Simulation summary

Hf2Au (space group I4/mmm) | SevenNet-l3i5 (machine-learned potential) (remark: without LO-TO splitting) | highest Γ-point phonon frequency 147 cm-1
KNCO (space group R3m) | DFT-PBEsol (remark: without LO-TO splitting) | highest Γ-point phonon frequency 2232 cm-1
2H-AlN, ε_biax = -1% in the (0001) plane | DFT-PBEsol (remark: without LO-TO splitting) | highest Γ-point phonon frequency 724 cm-1 [measured: AlN (F-43m): highest zone-centre phonon 646 cm⁻¹ (film, infrared spectroscopic ellipsometry)]
tetragonal perovskite BaTiO3, at 4 GPa | optB88-vdW (remark: without LO-TO splitting) | highest Γ-point phonon frequency 538 cm-1 [measured: BaTiO3 (P4mm) at ambient pressure: highest zone-centre phonon 519 cm⁻¹ (polycrystal, Raman)]
cubic ZrO2 (space group Fm-3m), at 8 GPa | PET-OMAD-S (machine-learned potential) (remark: without LO-TO splitting) | highest Γ-point phonon frequency 588 cm-1 [measured: ZrO2 (monoclinic, P21/c) at ambient pressure: highest zone-centre phonon 753 cm⁻¹ (powder, Raman spectroscopy)]
NbW2 (space group I4/mmm), ε_biax = +1.6% in the (001) plane | DFT-PBE (remark: without LO-TO splitting) | highest Γ-point phonon frequency 245 cm-1
K3TaNb2O9 (space group P4/mmm) | SevenNet-0 (machine-learned potential) (remark: without LO-TO splitting) | highest Γ-point phonon frequency 779 cm-1
Na3LiCl4 (space group P-43m) | DFT-PBEsol (remark: without LO-TO splitting) | highest Γ-point phonon frequency 315 cm-1
Lu2ScInN4 (space group I-4m2) | PET-MAD-S 1.6+D3(BJ) (machine-learned potential) (remark: without LO-TO splitting) | highest Γ-point phonon frequency 507 cm-1
SnSe2, isolated sheet, biaxially strained in plane by -1.2% | DFT-PBE (remark: without LO-TO splitting) | highest Γ-point phonon frequency 256 cm-1
MgH2SeO5 (space group C2/c), in the unit cell of MgH2SO5 | DFT (r2SCAN) (remark: without LO-TO splitting) | highest Γ-point phonon frequency 3229 cm-1
MgY2O4 (space group I4/mmm) | DFT-PBEsol (remark: without LO-TO splitting) | highest Γ-point phonon frequency 862 cm-1
rutile SnO2 (space group P4_2/mnm), uniaxially strained by -1.5% along [001] | DFT-PBE (remark: without LO-TO splitting) | highest Γ-point phonon frequency 710 cm-1 [measured: unstrained SnO2 (rutile, P42/mnm): highest zone-centre phonon 776 cm⁻¹ (B2g Raman)]
TaTi3Si3Ge (space group Pm) | PET-OMAD-S (machine-learned potential) (remark: without LO-TO splitting) | highest Γ-point phonon frequency 394 cm-1
SnSiO4 (space group Cmmm), ε_biax = +0.5% in the (010) plane | rigid-ion Morse (force field) (remark: without LO-TO splitting) | highest Γ-point phonon frequency 930 cm-1
MnI2 (space group P-3m1), at 2 GPa | rev-vdW-DF2 (remark: not the ground state; without LO-TO splitting) | highest Γ-point phonon frequency 185 cm-1
Sn3C5 (space group P-43m) | DFT-PBE (remark: without LO-TO splitting) | highest Γ-point phonon frequency 654 cm-1
CdCl2 (space group R-3m), -1% biaxial strain in the (0001) plane | r²SCAN+D3(BJ)-ATM (remark: without LO-TO splitting) | highest Γ-point phonon frequency 233 cm-1
rock-salt ZnO (space group Fm-3m) | SevenNet-0 (machine-learned potential) (remark: without LO-TO splitting) | highest Γ-point phonon frequency 217 cm-1 [measured: ZnO (P63mc): highest zone-centre phonon 551.7 cm⁻¹ (single crystal, 10 K, inelastic neutron scattering)]
BaAl2 (space group P4/nmm) | PET-OMAD-S (machine-learned potential) (remark: without LO-TO splitting) | highest Γ-point phonon frequency 280 cm-1
Cs2HfPAs (space group Immm) | SevenNet-l3i5 (machine-learned potential) (remark: doubtful: it relaxed to a cell whose proportions differ from the given one's by over 8%; without LO-TO splitting) | highest Γ-point phonon frequency 326 cm-1
scheelite-type LuVO4 (space group I41/a) | DFT-PBEsol (remark: without LO-TO splitting) | highest Γ-point phonon frequency 825 cm-1 [measured: highest zone-centre phonon 830 cm⁻¹ (Raman)]
wurtzite InP, (0001) in-plane biaxial strain of +2%, no out-of-plane cell relaxation | Vashishta (force field) (remark: without LO-TO splitting) | highest Γ-point phonon frequency 338 cm-1 [measured: unstrained InP (zinc blende, F-43m): highest zone-centre phonon 302 cm⁻¹ (confocal micro-Raman)]
Zn2CdTe3 (space group Cmc2_1) | DFT-PBE (remark: without LO-TO splitting) | highest Γ-point phonon frequency 170 cm-1
Mn2FeSb (space group F-43m) | DFT-PBEsol (remark: doubtful; without LO-TO splitting) | highest Γ-point phonon frequency 252 cm-1
K2CoTiO4 (space group Pmm2) | MACE-MPA-0 (machine-learned potential) (remark: without LO-TO splitting) | highest Γ-point phonon frequency 605 cm-1
Na3ClI2 (space group P-3m1), +1.5% biaxial strain in the (0001) plane | DFT-PBE (remark: without LO-TO splitting) | highest Γ-point phonon frequency 179 cm-1
In2Al2PSb3 (space group R3m) | PET-OMAD-S (machine-learned potential) (remark: without LO-TO splitting) | highest Γ-point phonon frequency 404 cm-1
diamond-cubic Ge | optB88-vdW (remark: without LO-TO splitting) | highest Γ-point phonon frequency 264 cm-1 [measured: highest zone-centre phonon 300.7 cm⁻¹ (diamond, single crystal, 298 K, Raman scattering)]
SnGeO4 (space group P2_1/c), ε_biax = +1.6% in the (001) plane | PET-MAD-S 1.6 (machine-learned potential) (remark: without LO-TO splitting) | highest Γ-point phonon frequency 698 cm-1
SnC3O8 (space group C2/m) | DFT (LDA) (remark: without LO-TO splitting) | highest Γ-point phonon frequency 1096 cm-1
Ti2NbCN2 (space group P-3m1) | MACE-MPA-0 (machine-learned potential) (remark: without LO-TO splitting) | highest Γ-point phonon frequency 632 cm-1